DFT results

Compound; Symmetry; lab value; Functional; Result
La2I3Br2; P21/m; -; r2SCAN+D4; mean atomic volume 37.0 Å³/atom
Ca₃Fe₂O₁₈Se₆; R-3c, No. 167; -; r2SCAN+U; net spin moment 0.00 Bohr magnetons per atom
CoLa₂S₅Ti; Cmc2₁, No. 36; -; PET-OMat, harmonic, on a structure that the potential relaxed and DFT didn't; "MLIP-predicted lowest ω_opt(Γ) (< 0 if imaginary) 48 1/cm; MLIP highest zone-center phonon frequency without the non-analytical correction 349 1/cm; minimum phonon frequency over cell-doubling q-points with a machine-learned interatomic potential (negative values denote imaginary frequencies) 32 1/cm; wavenumber of the largest imaginary mode from a machine-learned force field (written as negative, 0 if absent) 0 1/cm; maximum phonon frequency (machine-learning potential) 356 1/cm; mean phonon frequency ⟨ω⟩ (MLIP) 195 1/cm"
Ni₃Se₄; Fd-3m, No. 227; Ni3Se4 (C2/m): volume = 16.79 Å³/atom (diffraction); r2SCAN; mean atomic volume 17.6 Å³/atom
CaBe(CO3)2; Pc; -; HSE06; calculated minimum direct band gap 7.31 eV
BiNi₄O₈; R-3m, No. 166; -; r2SCAN; mean atomic volume 12.2 Å³/atom
MgNTi₃; Pm-3m, No. 221; -; r2SCAN; "shear elastic modulus 86 GPa; Young's modulus of elasticity 216 GPa"
C₂O₅Rh; P3, No. 143; -; r2SCAN+rVV10; mean atomic volume 13.0 Å³/atom
AlCaGaSe₄; P4/nbm, No. 125; -; r2SCAN+rVV10; ΔHf -1.27 eV atom⁻¹
As₄BaPdTi₂; Cmcm, No. 63; -; r2SCAN; mean atomic volume 21.5 Å³/atom
YScF6; R-3m; -; r2SCAN; ΔHf -4.10 eV atom⁻¹
HfSiY₂; Cm, No. 8; -; r2SCAN; ΔHf -0.48 eV atom⁻¹
(10-10)-oriented CrLiS₂ surface; P6₃mc, No. 186; -; r2SCAN; E_surf 0.99 J/m²
Ag₃GeO₅Sc; P2₁/c, No. 14; -; r2SCAN; calculated band gap Eg 0.28 eV
AsFe₃; P6₃/mmc, No. 194; -; PBEsol; mean atomic volume 11.4 Å³/atom
AgLaMgSe₃; P-1, No. 2; -; r2SCAN+rVV10; ΔHf -1.47 eV atom⁻¹